First-principles data

monoclinic wolframite ScNbO4, temperature: 300
functional: Boltzmann equation in the hybrid HSE06
average κ_L at 300 K (HSE06, BTE): 8.50 W m-1 K-1
lattice thermal conductivity along the least conductive direction at 300 K (BTE, HSE06): 5.90 W m-1 K-1
lattice thermal conductivity anisotropy ratio κ_max/κ_min at 300 K (BTE, HSE06): 1.83
average fractional linewidth Γ/ω at T = 300 K from the HSE06 phonon BTE: 1.85 %
off-diagonal fraction κ_OD/κ_L at 300 K from phonon Boltzmann transport at the HSE06 level: 5.98 %

tetragonal AgHg2GaS4 [I-42m], temperature: 300
functional: Boltzmann equation in the hybrid HSE06
average κ_L at 300 K (HSE06, BTE): 0.78 W m-1 K-1
lattice thermal conductivity along the least conductive direction at 300 K (BTE, HSE06): 0.71 W m-1 K-1
lattice thermal conductivity anisotropy ratio κ_max/κ_min at 300 K (BTE, HSE06): 1.15
average fractional linewidth Γ/ω at T = 300 K from the HSE06 phonon BTE: 4.58 %
off-diagonal fraction κ_OD/κ_L at 300 K from phonon Boltzmann transport at the HSE06 level: 14.65 %

ScAlO3 perovskite [Pnma], temperature: 300
functional: Boltzmann equation in the hybrid HSE06
average κ_L at 300 K (HSE06, BTE): 10.86 W m-1 K-1
lattice thermal conductivity along the least conductive direction at 300 K (BTE, HSE06): 10.09 W m-1 K-1
lattice thermal conductivity anisotropy ratio κ_max/κ_min at 300 K (BTE, HSE06): 1.16
average fractional linewidth Γ/ω at T = 300 K from the HSE06 phonon BTE: 1.30 %
off-diagonal fraction κ_OD/κ_L at 300 K from phonon Boltzmann transport at the HSE06 level: 6.22 %

Ba2CrNbO6 [R-3m], temperature: 300
functional: Boltzmann equation in the hybrid HSE06
remark: without scattering by spins
average κ_L at 300 K (HSE06, BTE): 3.27 W m-1 K-1
lattice thermal conductivity along the least conductive direction at 300 K (BTE, HSE06): 3.18 W m-1 K-1
lattice thermal conductivity anisotropy ratio κ_max/κ_min at 300 K (BTE, HSE06): 1.09

defect chalcopyrite ZnGa2S4 [I-4], temperature: 300
functional: Boltzmann equation in the hybrid HSE06
average κ_L at 300 K (HSE06, BTE): 15.50 W m-1 K-1
lattice thermal conductivity along the least conductive direction at 300 K (BTE, HSE06): 13.78 W m-1 K-1
lattice thermal conductivity anisotropy ratio κ_max/κ_min at 300 K (BTE, HSE06): 1.37
average fractional linewidth Γ/ω at T = 300 K from the HSE06 phonon BTE: 0.89 %
off-diagonal fraction κ_OD/κ_L at 300 K from phonon Boltzmann transport at the HSE06 level: 0.44 %

trigonal SrZn2As2 [P-3m1], temperature: 300
functional: Boltzmann equation in the hybrid HSE06
average κ_L at 300 K (HSE06, BTE): 4.51 W m-1 K-1
lattice thermal conductivity along the least conductive direction at 300 K (BTE, HSE06): 3.32 W m-1 K-1
lattice thermal conductivity anisotropy ratio κ_max/κ_min at 300 K (BTE, HSE06): 1.54
average fractional linewidth Γ/ω at T = 300 K from the HSE06 phonon BTE: 2.01 %

Hf2TiO6 [Pbcn], temperature: 300
functional: Boltzmann equation in the hybrid HSE06
average κ_L at 300 K (HSE06, BTE): 4.37 W m-1 K-1
lattice thermal conductivity along the least conductive direction at 300 K (BTE, HSE06): 3.02 W m-1 K-1
lattice thermal conductivity anisotropy ratio κ_max/κ_min at 300 K (BTE, HSE06): 1.67
average fractional linewidth Γ/ω at T = 300 K from the HSE06 phonon BTE: 2.09 %
off-diagonal fraction κ_OD/κ_L at 300 K from phonon Boltzmann transport at the HSE06 level: 14.21 %

pseudobrookite-type CoTi2O5, temperature: 300
functional: Boltzmann equation in the hybrid HSE06
remark: without scattering by spins
average κ_L at 300 K (HSE06, BTE): 8.15 W m-1 K-1
lattice thermal conductivity along the least conductive direction at 300 K (BTE, HSE06): 7.68 W m-1 K-1
lattice thermal conductivity anisotropy ratio κ_max/κ_min at 300 K (BTE, HSE06): 1.16
observed: thermal conductivity = 3.045 W/(m K) (polycrystal, 295 K, transient plane source)